First-principles data

SnSiSSe3 (space group P3m1), on the lattice of SnGeSSe3 by LDA → calculated band-gap energy 0.4 eV
tetra-auricupride (AuCu), [100] axis strained uniaxially by +1% by r2SCAN → c-axis length 3.667 Å, mass density 14.87 g/cm^3, average distance from each atom to its closest neighbor 2.707 Å, shortest Au nearest-neighbour distance 2.707 Å, distance from gold to the furthest atom in its first coordination sphere 2.836 Å, mean ε_trans -0.436 %; vs lab value: unstrained AuCu (tetra-auricupride, P4/mmm): density = 15.03 g/cm³; unstrained AuCu (P4/mmm): a = 2.8, c = 3.67 Å (diffraction)
BiGa₂Al₃As₆ (space group P3m1) by PBEsol → formation energy -0.2 eV/atom
Cs2ScAlTe4 (space group C2) by PBEsol → total (electronic + ionic) dielectric constant 9